Calculations on a two-dimensional structure of Hf₂ReS₃Se₃ with DFT-PBE yield a formation energy of -0.98 eV/atom. Calculations on Pt2Si (I4/mmm) with SevenNet-l3i5 (machine-learned potential) (remark: doubtful) yield a formation energy of -0.73 eV/atom. In the lab, Pt2Si (I4/mmm) shows a formation enthalpy of -213 kJ/mol (298 K). Calculations on BaCuP (P6₃/mmc) with DFT (LDA) yield a formation energy of -0.79 eV/atom. Calculations on Ag₂Cu₂Al (R3m) with DFT-PBE (remark: doubtful: it includes the strain energy of another functional's geometry) yield a formation energy of 0.04 eV/atom. With DFT-PBE, we obtain for ferroelectric LiTaO3 (R3c) (remark: doubtful: it includes the strain energy of another functional's geometry) a formation energy of -2.71 eV/atom. Measurements on it find a formation enthalpy of -1416 kJ/mol (rhombohedral, powder, 298 K, oxide melt solution calorimetry with thermochemical cycle). With MACE-MPA-0 (machine-learned potential), we obtain for Si₃GeSn₂ (P3m1) a formation energy of 0.12 eV/atom. With MACE-MPA-0 (machine-learned potential), we obtain for Sr₂TiRuO₆ (P4/mmm) a formation energy of -2.60 eV/atom. With DFT-PBE, we obtain for In3AlGaP3As2 (Cm) a formation energy of -0.32 eV/atom.